Q: What does r²SCAN give for hexagonal Ga₂S₃?
A: The E_f is -0.81 eV atom⁻¹.
As measured, Ga2S3 (Cc) has a formation enthalpy of -516 kJ/mol (298 K, thermochemical tables).